Sn3GeO8 (Immm), (001) in-plane biaxial strain of -2.4% | B3PW91 | calculated minimum vertical band gap 3.719 eV | median optical transition energy 12.32 eV
Pb6Cd4Se4TeS5 (Pm), -1.5% uniaxial strain parallel to [100] | hybrid DFT (HSE06) | calculated minimum vertical band gap 0.902 eV
CN2OSe2 (P212121) | vdW-DF3-opt1 | calculated minimum vertical band gap 1.465 eV
TlAg2BiCl6 (R-3) | DD-r2SCANH | calculated minimum vertical band gap 4.976 eV
phenanthrene (C14H10) | PBEsol+D3(BJ) | calculated minimum vertical band gap 2.895 eV
Ti2Br3ClI2 (Pm) | HSE06+D3 | calculated minimum vertical band gap 1.593 eV
ZnCdHg4S2Se4 (Cm) | revPBE0 | calculated minimum vertical band gap 1.283 eV
AgBC4N4 (P-43m), -0.8% biaxial strain in the (001) plane | DFT (r2SCAN) | calculated minimum vertical band gap 4.620 eV
MgCdZn2O4 (I-42m) | TM | calculated minimum vertical band gap 0.795 eV
CaAl2S4 (I4/m) | hybrid DFT (HSE06) | calculated minimum vertical band gap 4.613 eV [lab value: CaAl2S4 (Fddd): optical gap = 4.83 eV (at 13 K, by optical absorption, on a single crystal)]
InGaS3 (Cmc21), (010) in-plane biaxial strain of +2.4% | mTASK | calculated minimum vertical band gap 2.888 eV [lab value: unstrained InGaS3 (P61): band gap = 2.73 eV (imaging spectroscopic ellipsometry)]
AlGaS2Se (Cmc21), (010) in-plane biaxial strain of -0.8% | DD-r2SCANH | calculated minimum vertical band gap 3.827 eV
Ge4Sn2STe5 (P3m1) | TPSSh | calculated minimum vertical band gap 0.814 eV
CdMg3Se4 (Pmm2) | HSE03 | calculated minimum vertical band gap 2.719 eV | median optical transition energy 6.588 eV
CaTa2O6 (P4/mmm) | SCAN | calculated minimum vertical band gap 3.196 eV
In3Ga4P4As3 (R3m) | hybrid DFT (HSE06) | calculated minimum vertical band gap 0.939 eV
BeHg3S4 (P-43m), under 2 GPa pressure | DFT (LDA) | calculated minimum vertical band gap 0.584 eV
α-B2O3, +1.5% uniaxial strain parallel to [0001] | HSE06@PBE | calculated minimum vertical band gap 8.761 eV
InBr3, sheet | hybrid DFT (HSE06) | calculated minimum vertical band gap 4.269 eV
Mg2TiSiN4 (Pmn21), ε_biax = +1.5% in the (001) plane, all other strains zero | DD-RSH-CAM | calculated minimum vertical band gap 5.041 eV
In3Al2P2Sb3 (R3m) | hybrid DFT (HSE06) | calculated minimum vertical band gap 0.320 eV
NaCl3 (R-3m), -0.5% uniaxial strain parallel to [1-100] | hybrid DFT (HSE06) | calculated minimum vertical band gap 3.943 eV
HfZrO4 (P-4m2), (001) in-plane biaxial strain of -1.2% | HSE06@PBE | calculated minimum vertical band gap 6.493 eV
NaCaLuH6 (P-6), ε_biax = +1.6% in the (11-20) plane, all other strains zero | hybrid DFT (HSE06) | calculated minimum vertical band gap 4.754 eV | elastic strain energy 1.956 meV atom⁻¹ | average in-plane stress (tensile positive) 1.999 GPa
Ag2SiSe3 (Cmc21) | B1WC | calculated minimum vertical band gap 1.760 eV
AgSO3 (P21/m) | GW (G₀W₀@PBEsol) | calculated minimum vertical band gap 2.841 eV
C2H6N10O2 (P-1), (001) in-plane biaxial strain of -2% | B1WC | calculated minimum vertical band gap 4.690 eV
Rb2CsNbO4 (I-42m), +1.5% [001]/[100] shear strain | GW (G₀W₀@HSE06) | calculated minimum vertical band gap 5.650 eV
In6N5As (P31m) | HSE03 | calculated minimum vertical band gap 0.191 eV
Ba3SSe2 (P-3m1) | hybrid DFT (HSE06) | calculated minimum vertical band gap 3.116 eV
Mg2Hg3Zn2Te7 (R3m), ε_biax = -2.25% in the (10-10) plane, all other strains zero | hybrid DFT (HSE06) | calculated minimum vertical band gap 1.028 eV
BeP2 (P21/c), +1% biaxial strain in the (010) plane, other dimensions held | hybrid DFT (HSE06) | calculated minimum vertical band gap 1.874 eV | elastic strain energy 2.124 meV atom⁻¹ | average in-plane stress (tensile positive) 2.171 GPa